Formula, Symmetry, System, Functional, net magnetization [μB per atom], experimental value
FeNi2, "Cmmm, no. 65", -, DFT-PBEsol, 1.35, "FeNi2 (alloy, Fm-3m): saturation moment per atom 1.444 μB (2 K, SQUID)"
Ba2ZrVO6, "P4/mmm, no. 123", -, DFT-PBE, 0.10, -
TiNbO4, "I-4m2, no. 119", -0.8% uniaxial deformation along [110], DFT-PBEsol, 0.09, -
L12 PtFe3, -, -, DFT-PBE, 2.14, "saturation moment per atom 2.2 μB (Cu3Au (L1_2) type, ordered, extrapolated to 0 K, magnetization)"
TiNbVN3, "Imm2, no. 44", -, DFT-PBE, 0.11, -
Ti2V2Pt4Al7, "I4/mmm, no. 139", -, DFT-PBE, 0.18, -
RbVCl3, "P63/mmc, no. 194", -, DFT (r2SCAN), 0.60, -
Mn3Ru3Ge2, "Amm2, no. 38", constrained to the Mn3Co3Ge2 lattice, vdW-DF-cx, 0.75, -